Crystal & Space group & System & expt. & Method & Remark & Volume [Å³/atom] \\
\hline
monoclinic ordered Mg0.375Zn0.625O & Pm, No. 6 & Pm order with 42% unlike pairs & - & SevenNet-l3i5 (machine-learned potential) & - & 12.3 \\
omeiite (OsAs2) & Pnnm & +1% biaxial strain in the (010) plane & unstrained OsAs2 (Pnnm): volume 16.66 Å³/atom (298 K, diffraction) & MACE-MPA-0 (machine-learned potential) & - & 17.4 \\
PtNiSi2 & Pmc21 & at 15 GPa & - & DFT-PBEsol & - & 12.5 \\
tetragonal ZnGeSi2N4 & I-4, No. 82 & - & - & MACE-MPA-0 (machine-learned potential) & - & 11.6 \\
CdAlInTe4 & I-4 & - & - & DFT-PBE & - & 35.4 \\
In3GaAs4 & Amm2 & at 8 GPa & - & DFT-PBE & - & 25.0 \\
tetragonal CrMoO6 & P4/mmm, No. 123 & - & - & PET-OMat-S (machine-learned potential) & - & 13.4 \\
trigonal Ga3AsSb2 & P3m1, No. 156 & - & - & CHGNet 0.3.0 (machine-learned potential) & - & 27.7 \\
rhombohedral Bi3InS3Se3 & R3m, No. 160 & - & - & PBE+D3(BJ) & - & 26.0 \\
monoclinic GaAl2N3 & Cm, No. 8 & +1% uniaxial strain along [100] & - & PET-MAD-S 1.6 (machine-learned potential) & - & 10.8 \\
cubic ordered Sn0.125Si0.375Ge0.5 & P-43m, No. 215 & - & - & DFT-PBE & - & 23.9 \\
hexagonal MoAl5 & P6322, No. 182 & - & volume 15.43 Å³/atom (diffraction) & EAM (force field) & - & 17.0 \\
tetragonal NaMnAs & P4/nmm, No. 129 & - & volume 20.87 Å³/atom (diffraction) & MACE-MPA-0 (machine-learned potential) & doubtful: it relaxed to a cell whose proportions differ from the given one's by over 8% & 19.5 \\
tetragonal ordered Ba0.5Sr0.5HfO3 & P4/mmm, No. 123 & at 3 GPa & - & DFT-PBE & - & 14.2 \\
tetragonal ordered SnHf0.5Zr0.5O3 & P4mm, No. 99 & - & - & DFT-r2SCAN & - & 14.2 \\
rhombohedral ordered Hg0.5Zn0.5S & R3m, No. 160 & - & - & Stillinger-Weber (force field) & - & 22.3 \\
tetragonal WSe3 & P-421m, No. 113 & -1.6% biaxial strain in the (001) plane & - & MACE-MPA-0+D3(BJ) (machine-learned potential) & doubtful: it relaxed to a cell whose proportions differ from the given one's by over 8% & 28.9 \\
monoclinic PbCdSnTe3 & Cm, No. 8 & +3% uniaxial strain along [100] & - & DFT-PBEsol & - & 31.0 \\
tetragonal Ag2HBr & P4/nmm, No. 129 & - & - & PBE+D3 & - & 17.6 \\
orthorhombic TiSiO4 & Cmmm, No. 65 & -2.25% biaxial strain in the (010) plane & - & rigid-ion Morse (force field) & - & 9.1 \\
K3SbS4 & I-43m & - & K3SbS4 (Cmc21): volume 29.12 Å³/atom (diffraction) & PBE+D4 & - & 28.5 \\
FeB-type HfSi & Pnma & -3% biaxial strain in the (001) plane & unstrained HfSi (Pnma): volume 16.97 Å³/atom (diffraction) & DFT-PBE & - & 16.4 \\
FeCu3Co4Mn4Ni4 & I4mm & at 2.5 GPa & - & DFT-PBE & - & 11.4 \\
cubic CsH & Pm-3m, No. 221 & - & CsH (Fm-3m): volume 32.40 Å³/atom (diffraction) & DFT-PBEsol & - & 25.8 \\
Al2O3 & R3m & at 7.5 GPa & Al2O3 (R-3c) at ambient pressure: volume 8.47 Å³/atom (diffraction) & PET-OMAD-S (machine-learned potential) & - & 8.8 \\
tetragonal WTa3 & P4/mmm, No. 123 & - & - & LAK & - & 18.2 \\
WMoN2 & P3m1 & - & - & DFT-PBEsol & - & 9.9 \\
tetragonal ordered Ba0.5Sr0.5O & P4/mmm, No. 123 & at 12 GPa & - & DFT-PBEsol & - & 17.2 \\
rhombohedral LiVTe2 & R-3m, No. 166 & - & - & PET-OMat-S (machine-learned potential) & - & 23.6 \\
monoclinic ordered Mg0.5Hg0.25Zn0.25S & Cm, No. 8 & - & - & DFT-PBEsol & - & 22.4 \\
Zn2GaIn3O8 & R-3m & - & - & r2SCAN+D4 & - & 12.1 \\
tetragonal CaMgNH & I41md, No. 109 & +1.5% biaxial strain in the (100) plane & - & PET-OMAD-S+D3(BJ) (machine-learned potential) & - & 12.9 \\